First-principles data

Within DFT (PBEsol), In2BiYO6 (space group P-3m1) (+3% (0001) biaxial strain) is found to have a theoretical smallest direct gap of 2.292 eV. Al8CuRu6Pt (space group Pmmm) was studied in SevenNet-l3i5 (machine-learned potential), where its volume equals 13.7 Å³ per atom. Within DFT (r2SCAN), a two-dimensional crystal of Bi6SSe2Te6 (remark: doubtful) is found to have an ionization energy of 5.62 eV. Experiment gives unstrained SnMnCu2 (Fm-3m) a volume of 14.72 Å³/atom (diffraction). Within DFT (r2SCAN), SnMnCu2 (space group Cmcm) (-2.25% (100) biaxial strain) is found to have a volume of 14.7 Å³ per atom. Cd2MgS2Se (space group P3m1) was studied in MACE-MPA-0 (machine-learned potential), where its lowest optical phonon at the zone centre (negative if imaginary) equals 29.41 cm⁻¹. Within RPBE, TiSi2O6 (space group C222) is found to have a volume of 16.4 Å³ per atom. Within PBE+D3(BJ), AlBNP (space group P-6m2) (-2.4% biaxial strain in the (0001) plane) is found to have a volume of 13.4 Å³ per atom. A sheet of TlGaTe2 (+1.5% uniaxial strain in its plane, at right angles to a shortest lattice vector, other dimensions held) was studied in revPBE (remark: doubtful), where its ionization energy equals 4.63 eV. Within SCAN, SiZrSnS6 (space group P3m1) is found to have a density of states within about 0.2 eV of the Fermi level of 0.299 states/eV per atom. In the lab, La (Fm-3m) at ambient pressure shows a volume of 37.30 Å³/atom (diffraction). Within DFT (PBEsol), La (space group Im-3m) (at 4 GPa) is found to have a volume of 31.0 Å³ per atom. α-NiS (space group P63/mmc) was studied in DFT (PBE), where its lowest optical phonon at the zone centre (negative if imaginary) equals 86.81 cm⁻¹. Ni3CdCs4F12 (space group R-3m) (+3.6% (0001) biaxial strain) was studied in DFT (PBEsol), where its largest spin moment on one atom equals 1.673 μB, its energy relative to the unstrained cell equals 9.407 meV/atom and its mean in-plane stress, positive in tension equals 2.747 GPa. Co2BeGe (space group Fm-3m) was studied in MACE-MPA-0 (machine-learned potential), where its volume equals 10.3 Å³ per atom. GaBNP (space group P3m1) was studied in PET-OMat-S (machine-learned potential) (remark: without LO-TO splitting), where its highest zone-center phonon equals 872 cm⁻¹. Nb2TaC3 (space group Immm) (applied [010]–[100] shear of +1.5%) was studied in DFT (r2SCAN), where its mean distance to the nearest neighbour equals 2.230 Å, its shortest distance from Nb to its first shell of neighbours equals 2.238 Å and its longest distance from Nb to its first shell of neighbours equals 2.250 Å. In the lab, NbN (NaCl type, Fm-3m) shows a density of 8.371 g/cm³ (298 K, theoretical, from lattice constants). NbN (space group I41md) was studied in DFT (PBE), where its lattice constant a equals 2.910 Å, its lattice constant c equals 10.33 Å, its density equals 8.116 g/cm³, its mean distance to the nearest neighbour equals 2.224 Å, its shortest distance from N to its first shell of neighbours equals 2.224 Å and its longest distance from N to its first shell of neighbours equals 2.267 Å. Cr4MgO8 (space group F-43m) was studied in DFT (LDA) (remark: doubtful: it includes the strain energy of another functional's geometry), where its formation energy equals -2.25 eV per atom. GeSiO4 (space group P21/c) (uniaxial strain ∥ [001]: +2%) was studied in DFT (PBE), where its longest distance from Si to its first shell of neighbours equals 1.883 Å and its mean transverse strain equals -0.498 %. Within DFT (LDA), In3GaSe3S (space group P3m1) (-3% biaxial strain in the (0001) plane) is found to have a theoretical smallest direct gap of 0.907 eV. Within DFT (PBE), Zn3Zr (space group Pm-3m) is found to have a formation energy of -0.26 eV per atom. Ga3InO6 (space group R3) was studied in DFT (LDA) (remark: doubtful: it includes the strain energy of another functional's geometry), where its formation energy equals -2.03 eV per atom. As measured, Al0.5In0.5N (alloy, wurtzite, P63mc) has an optical gap of 2.56 eV (film, sputtered on sapphire, degenerate n-type 10^20-10^21 cm-3, Burstein-Moss shifted). InAlN2 (space group P3m1) was studied in HSEsol, where its theoretical smallest direct gap equals 1.926 eV. thortveitite-type In2Ge2O7 (space group C2/m) (-1.5% (001) biaxial strain) was studied in DFT (PBEsol), where its energy relative to the unstrained cell equals 3.565 meV/atom and its mean in-plane stress, positive in tension equals -2.778 GPa. Within rVV10, ScB3N4 (space group Amm2) is found to have a density of 2.738 g/cm³, a mean distance to the nearest neighbour of 1.551 Å, a lattice constant a of 2.674 Å, a lattice constant b of 11.78 Å, a lattice constant c of 10.28 Å and a mean distance from the Sc site to its 3 nearest neighbours of 1.856 Å. Within DFT (LDA), Ni3PdPt4Si8 (space group Pm) is found to have a formation energy of -0.67 eV per atom. Within DFT (PBE), Al4P3Sb (space group Amm2) (keeping the Al4P3As lattice) is found to have a theoretical smallest direct gap of 0.361 eV. Cr4Tb2Si5 (space group Ibam) was studied in DFT (PBE), where its lattice constant a equals 7.783 Å, its lattice constant b equals 16.60 Å and its lattice constant c equals 5.067 Å. Within DFT (PBE), PbYbTe2 (space group R-3m) is found to have a volume of 34.0 Å³ per atom. TiZrSr2O6 (space group Pmm2) was studied in DFT (PBE), where its lattice constant a equals 4.060 Å, its lattice constant b equals 8.034 Å, its lattice constant c equals 4.179 Å, its density equals 4.999 g/cm³, its mean distance to the nearest neighbour equals 2.094 Å and its shortest distance from Ti to another atom equals 1.819 Å. Cu3CoW2Ti2 (space group I4mm) was studied in vdW-DF, where its formation energy equals 0.07 eV per atom. Within DFT (r2SCAN), CrKRb2F6 (space group Fm-3m) (keeping the Rb2AgCrF6 lattice) is found to have a largest spin moment on one atom of 2.848 μB. Within PBE+D3(BJ), Na2TlIn (space group F-43m) is found to have a formation energy of -0.21 eV per atom.